Computed values

Task: estimate the LDA result for hexagonal Ca3NAs [P6_3/mmc, no. 194].
Answer: volume per atom 21 Å³ per atom
In the lab, Ca3NAs (Pnma) shows a volume of 21.54 Å³/atom (diffraction).

Task: estimate the GGA-PBEsol result for hexagonal GaCdY [P6_3mc, no. 186] (at 4 GPa).
Answer: volume per atom 21 Å³ per atom

Q: What does LDA give for YPb2SbO6 [C2/m]?
A: The volume per atom is 14 Å³ per atom.
Measurements on YPb2SbO6 (C2/c) find a volume of 14.33 Å³/atom (300 K, diffraction).

Q: What does SOGGA give for Na4BrCl3 [Pm-3m]?
A: The volume per atom is 23 Å³ per atom.

Task: estimate the HSE06 result for monoclinic SnZnCu2SeTe3 [Cm, no. 8] (biaxially strained by +3% in the (001) plane).
Answer: volume per atom 28 Å³ per atom

Task: estimate the r²SCAN result for monoclinic ordered Hg0.25Zn0.5Cd0.25Te [Pm, no. 6].
Answer: volume per atom 32 Å³ per atom

Q: What does BEEF-vdW give for trigonal MoTaSe2Te2 [P3m1, no. 156]?
A: The volume per atom is 25 Å³ per atom.

Q: What does HSE06 give for AlB3AsSb3 [Pmm2]?
A: The volume per atom is 19 Å³ per atom.

Q: What does r²SCAN+rVV10 give for monoclinic perfluoroethylene [P2_1/c, no. 14]?
A: The volume per atom is 12 Å³ per atom.

Task: estimate the rev-vdW-DF2 result for α-NSe (at 2 GPa).
Answer: volume per atom 17 Å³ per atom

Q: What does LDA give for hexagonal Ag2Pt3Ba [P6/mmm, no. 191]?
A: The volume per atom is 19 Å³ per atom.

Task: estimate the HSE06 result for orthorhombic ordered Si0.5Ge0.5 [Imm2, no. 44] (biaxially strained by -2.4% in the (001) plane).
Answer: volume per atom 22 Å³ per atom

Task: estimate the r²SCAN+D4 result for tetragonal CaBa2SiO5 [P-42m, no. 111].
Answer: volume per atom 17 Å³ per atom

Task: estimate the SevenNet-l3i5 (machine-learned potential) result for FeIr7 [Fm-3m] (at 10 GPa) (remark: not the ground state).
Answer: volume per atom 14 Å³ per atom

Q: What does HSEsol give for tetragonal GaCuNi2 [P4/mmm, no. 123]?
A: The volume per atom is 11 Å³ per atom.

Task: estimate the r²SCAN result for orthorhombic AuKS [Pnma, no. 62].
Answer: volume per atom 31 Å³ per atom
In experiments on AuKS (Cmcm), the volume is 26.89 Å³/atom (diffraction).

Q: What does GGA-PBEsol give for tetragonal ordered Cd0.5Mg0.5Se [P4/mmm, no. 123]?
A: The volume per atom is 22 Å³ per atom.

Task: estimate the HSE12 result for cubic Y4AsN3 [Pm-3m, no. 221].
Answer: volume per atom 17 Å³ per atom

Task: estimate the r²SCAN+rVV10+SOC result for tetragonal ordered Mg0.5Zn0.5C2N2S2 [I-4, no. 82] (remark: doubtful: it relaxed to a cell whose proportions differ from the given one's by over 8%).
Answer: volume per atom 18 Å³ per atom

Task: estimate the LDA result for HfGeO4 [Cmmm].
Answer: volume per atom 11 Å³ per atom
As measured, HfGeO4 (I41/a) has a volume of 10.34 Å³/atom (diffraction).

Q: What does r²SCAN+D3(BJ) give for monoclinic Ga2Se2S [Cm, no. 8] (biaxially strained by -3% in the (100) plane)?
A: The volume per atom is 21 Å³ per atom.

Task: estimate the optPBE-vdW result for hexagonal cobalt cyanamide [P6_3/mmc, no. 194].
Answer: volume per atom 9 Å³ per atom

Task: estimate the r²SCAN+D3(BJ)-ATM result for rhombohedral NaGeCl3 [R3c, no. 161].
Answer: volume per atom 29 Å³ per atom

Q: What does GGA-PBEsol give for trigonal ordered TaMo0.5W0.5C [P3m1, no. 156]?
A: The volume per atom is 13 Å³ per atom.

Task: estimate the rSCAN result for Cu7Si [Fm-3m].
Answer: volume per atom 12 Å³ per atom

Task: estimate the PET-OMAD-S (machine-learned potential) result for rhombohedral ordered Mg0.4Cd0.4Zn0.2Te [R3m, no. 160].
Answer: volume per atom 33 Å³ per atom

Task: estimate the GGA-PBEsol result for tetragonal HgNaSbTe4 [I-4, no. 82].
Answer: volume per atom 38 Å³ per atom

Task: estimate the PET-OMAD-S (machine-learned potential) result for orthorhombic CaAu [Cmcm, no. 63].
Answer: volume per atom 27 Å³ per atom

Q: What does r²SCAN give for rhombohedral SnGe2C [R3m, no. 160] (biaxially strained by +2% in the (0001) plane)?
A: The volume per atom is 20 Å³ per atom.

Task: estimate the r²SCAN result for cubic zirconium(III) nitride.
Answer: volume per atom 12 Å³ per atom
Experiment gives it a volume of 11.99 Å³/atom (diffraction).

Q: What does r²SCAN give for orthorhombic In3Pd2NiCa6 [Cmmm, no. 65]?
A: The volume per atom is 24 Å³ per atom.

Task: estimate the GGA-PBEsol result for trigonal SnLiCsF6 [P312, no. 149].
Answer: volume per atom 18 Å³ per atom